Calculated properties

Within TPSS, rutile germanium oxide (under 3 GPa) is found to have a computed direct band gap of 1.423 eV. Experiment gives GeO2 (rutile, P42/mnm) at ambient pressure a band gap of 4.68 eV (10 K, optical absorption).

In₃GaSe₃S (#156) was studied in PET-OMAD-S+D3(BJ) (machine-learned potential), where its K0 equals 37 GPa.

Na₅Cl₄Br (#166) (-1.2% isotropic strain within the (0001) plane) was studied in DFT (LDA), where its me* equals 0.36 m_e.

Within DFT-PBE, InGaN₂ (#115) (-2% isotropic strain within the (001) plane) is found to have a V/N of 14 Å3/atom.

Within PET-OMat-S (machine-learned potential), PdMn₂ (#164) (remark: not the ground state) is found to have a heat of formation of 0.1 eV per atom.

Within MACE-MPA-0 (machine-learned potential), AuCo₂AlO₄ (#12) (remark: doubtful: it relaxed to a cell whose proportions differ from the given one's by over 8%) is found to have a K0 of 90 GPa.

Within PBE+U, Eu2Ni9Cu3P7 (P-6) is found to have a lattice constant a of 9.198 Å and a unit-cell edge length c of 3.771 Å.

Within PBE+D3, SnGe (#51) (strained +2.25% in shear between [100] and [010]) (remark: without LO-TO splitting) is found to have a highest phonon wavenumber at q = 0 (without LO–TO splitting) of 221 1/cm.